## CoPt3 [R-3m]
MEAM (force field) results
average volume per atom: 14 A^3/atom
measured: CoPt3 (Pm-3m): volume 14.06 Å³/atom (diffraction)

## Ga12TeSe5S4 [P2/m, monoclinic]
MACE-MPA-0 (machine-learned potential) results
average volume per atom: 22 A^3/atom

## InPS2Se2 [C2, monoclinic]
PET-OMat-S+D3(BJ) (machine-learned potential) results
average volume per atom: 25 A^3/atom

## HfNbCSn [P-3m1, trigonal]
MACE-MPA-0 (machine-learned potential) results
average volume per atom: 17 A^3/atom